Calculated properties

formula	symmetry	system	method	remark	result	lab value
PbSi7C8	R3m	-	PET-OMat-S+D3(BJ) (machine-learned potential)	-	formation energy per atom 0.03 eV per atom	-
InCdBiBr5Cl	No. 1	-	PET-OMAD-S (machine-learned potential)	-	Hill shear modulus 5.43 GPa; Young's modulus (Voigt–Reuss–Hill average) 14.73 GPa; Γ-point frequency of the computational cell's topmost phonon branch 191.8 cm^-1; mixing energy relative to InCdBiCl6 and InCdBiBr6 in the P312 structure 0.457 meV/atom; Voigt-Reuss-Hill Poisson ratio ν_VRH 0.356; longitudinal sound velocity vl (polycrystalline) 2.273 km/s	-
Hf2TiSe3Te3	No. 156	at 1 gigapascals	N12-SX	-	calculated energy band gap 0.00 eV	-
SiSe2	No. 15	-	rVV10	doubtful: it relaxed to a cell whose proportions differ from the given one's by over 8%	volume 28.2 Å^3/atom	SiSe2 (Ibam): volume 28.28 Å³/atom (diffraction)
HgZn3S4	No. 156	-	r2SCAN	without LO-TO splitting	maximum zone-center phonon frequency (no LO-TO splitting) 340 cm^-1	-
KSnH	No. 40	-3% biaxial strain parallel to (001)	PET-OMAD-S (machine-learned potential)	-	volume 25.8 Å^3/atom	-
CsRbNaAlH6	No. 216	+1% biaxial strain parallel to (001)	PBEsol	-	volume 14.7 Å^3/atom	-
Ag2GeSeTe	No. 11	-	SCAN+rVV10	doubtful: it includes the strain energy of another functional's geometry	formation energy per atom -0.04 eV per atom	-
Ti2N	No. 166	-	PBEsol	-	formation energy per atom -1.41 eV per atom	Ti2N (P42/mnm): formation enthalpy -397.4 kJ/mol (handbook value quoted as experimental)
wurtzite CdO	-	+3% biaxial strain parallel to (10-10)	r2SCAN+D4	-	volume 16.2 Å^3/atom	unstrained CdO (Fm-3m): volume 12.95 Å³/atom (diffraction)
YInW2O8	No. 164	-	evGW0@r2SCAN	-	calculated energy band gap 7.04 eV	-
Cs2SrSn2Se2S2	No. 12	-	optB88-vdW	doubtful	average electron effective mass 0.52 m_e	-
HfTiC	No. 69	-	HSE06	-	lowest ω_opt(Γ) (< 0 if imaginary) 16.22 cm^-1	-
BaPbLu4O8	Amm2	-	PBEsol	-	volume 14.5 Å^3/atom	-
Ba3SrO8	No. 44	-	r2SCAN	-	formation energy per atom -2.00 eV per atom	-
BiS2	P-1	-	rVV10	-	lowest ω_opt(Γ) (< 0 if imaginary) 41.44 cm^-1	-